| crystal | symmetry | case | theory | remark | result | experiment |
|---|---|---|---|---|---|---|
| TaTiO4 | Pmmm, no. 47 | - | PBEsol | doubtful | cell volume per atom 11.1 Å3/atom | - |
| Ga3Al3AsP5 | P1, no. 1 | shear strain of +1.5% between the [100] and [001] directions | PBE | - | average nearest-neighbour interatomic distance 2.387 Å; distance from phosphorus to the closest atom in its first coordination shell 2.373 Å; longest center-to-vertex distance in the P coordination polyhedron 2.410 Å | - |
| KLaZrTiO6 | P2/m, no. 10 | - | r²SCAN | without LO-TO splitting | ω_max(Γ) 804 cm-1 | - |
| PbSiGe2 | P3m1, no. 156 | under 3 GPa | PBE | - | change in cell volume -5.229 % | - |
| ordered AlSb0.75As0.25 | P-43m, no. 215 | - | PBE | - | bulk modulus K 53 GPa | - |
| hexagonal La2O3 | P-3m1 | - | HSE06@PBE | - | calculated energy band gap 5.74 eV | band gap = 5.4 eV |
| cubic CaRuO3 | Pm-3m | on the lattice of SrRuO3 | r²SCAN | doubtful | net spin moment 0.45 Bohr magnetons per atom | - |
| TiCo2 | P6_3/mmc, no. 194 | - | WC | - | density of states N(E) averaged over approximately EF ± 0.4 eV 1.388 states/eV per atom; spin polarisation in the vicinity of the Fermi level -8.00 %; maximum spin magnetic moment on a single atom 0.463 Bohr magnetons | - |
| CsCuF2 | R-3m, no. 166 | - | SevenNet-0 (machine-learned potential) | - | enthalpy of formation -1.58 eV per atom | - |
| ordered Cd0.75Zn0.25Te0.5Se0.5 | Amm2, no. 38 | - | GLLB-SC | - | hole conductivity effective mass (directional harmonic mean) 0.205 m₀ | - |
| ordered WSe0.5Te1.5 | P3m1, no. 156 | -1.6% (0001) biaxial strain | PBE | - | calculated energy band gap 0.71 eV | - |
| Hf2TiS3Se3 | - | 2D form, biaxial in-plane strain ε = +2% | HSE06 | - | calculated energy band gap 1.39 eV | - |
| YScLa2O6 | P-3m1, no. 164 | - | HSE06 | - | calculated energy band gap 3.18 eV | - |
| TiWCP | R3m, no. 160 | +3.6% (10-10) biaxial strain | PET-MAD-S 1.6 (machine-learned potential) | - | strain energy 36.09 meV atom⁻¹; average in-plane normal stress (+ tensile, − compressive) 11.82 GPa | - |
| Al3P2As | P3m1, no. 156 | - | GW (G0W0 from PBE) | - | calculated energy band gap 1.95 eV | - |
| Cu2SnBi | P-6m2, no. 187 | - | PBEsol | - | lowest optical phonon frequency at Γ (imaginary shown as negative) 86.25 cm-1 | - |
| spinel CdGa2O4 | Fd-3m, no. 227 | - | optB88-vdW | doubtful | hole conductivity effective mass (directional harmonic mean) 1.401 m₀ | - |
| lithium niobate-type ZnGeO3 | - | +1% (0001) biaxial strain | PBEsol | - | cell volume per atom 9.7 Å3/atom | - |
| Cs3CdCl5 | I4/mcm, no. 140 | using the Cs3ZnCl5 cell parameters | PBEsol | - | CBM effective mass 0.50 m₀ | - |
| YbSi | Cmcm, no. 63 | under uniaxial strain of +1.6% in the [100] direction | r²SCAN | without LO-TO splitting | ω_max(Γ) 394 cm-1 | - |
| ordered W0.5Mo0.5S2 | Pmn2_1, no. 31 | - | PBE+D3(BJ) | - | cell volume per atom 17.6 Å3/atom | - |
| BaPtF6 | R-3 | - | PBEsol | doubtful | hole conductivity effective mass (directional harmonic mean) 4.268 m₀ | - |
| Fe2CoAs3 | Pm, no. 6 | - | PBE | - | cell volume per atom 13.4 Å3/atom | - |
| Cu2H2OS | Pm, no. 6 | - | PET-OMat-S+D3(BJ) (machine-learned potential) | doubtful: it relaxed to a cell whose proportions differ from the given one's by over 8% | cell volume per atom 10.7 Å3/atom | - |
| PtSi2C2Sn | Imm2 | +2% uniaxial strain along [100] | PBE | - | cell volume per atom 14.6 Å3/atom | - |
| BN | P-6m2, no. 187 | - | GW (G0W0 from PBE) | - | calculated minimum vertical band gap 5.862 eV | BN (hexagonal (layered), P63/mmc): smallest direct gap = 6.42 eV (film, 300 K, photocurrent excitation spectroscopy) |
| NbO2 | Fm-3m | at 6 GPa | r²SCAN | - | cell length a 4.938 Å; crystallographic density Dx 6.889 g/cm³; average nearest-neighbour interatomic distance 2.138 Å; smallest separation between any niobium atom and another atom 2.138 Å | NbO2 (I41/a) at ambient pressure: density = 5980 kg/m³, or 5.98 g/cm³ |
| BSb | - | 2D form | LDA | - | lowest optical phonon frequency at Γ (imaginary shown as negative) 137.1 cm-1 | - |
| Sr2TiSnO6 | I4/m, no. 87 | under uniaxial strain of -1.6% in the [001] direction | CHGNet 0.3.0+D3(BJ) (machine-learned potential) | - | strain energy 2.064 meV atom⁻¹; uniaxial stress σ (positive in tension) -3.357 GPa | - |
| VRuO4 | Cmmm, no. 65 | - | PBE | doubtful: it includes the strain energy of another functional's geometry | enthalpy of formation -1.66 eV per atom | - |
| ordered Zr0.2Ti0.8N | R-3m, no. 166 | - | PET-OMAD-S (machine-learned potential) | - | C44 191.7 GPa; Poisson's ratio (Voigt–Reuss–Hill average) 0.254; speed of sound (longitudinal, polycrystalline) 8.819 km s⁻¹; S-wave velocity of the polycrystalline material 5.067 km s⁻¹; ΘD (elastic) 783.7 K | - |
| CdZnPBr | R3m | on the lattice of MnZnPBr | LDA | - | density of states N(E) averaged over approximately EF ± 0.2 eV 0.174 states/eV per atom; ⟨vF⟩ 7.201 10⁵ m/s | - |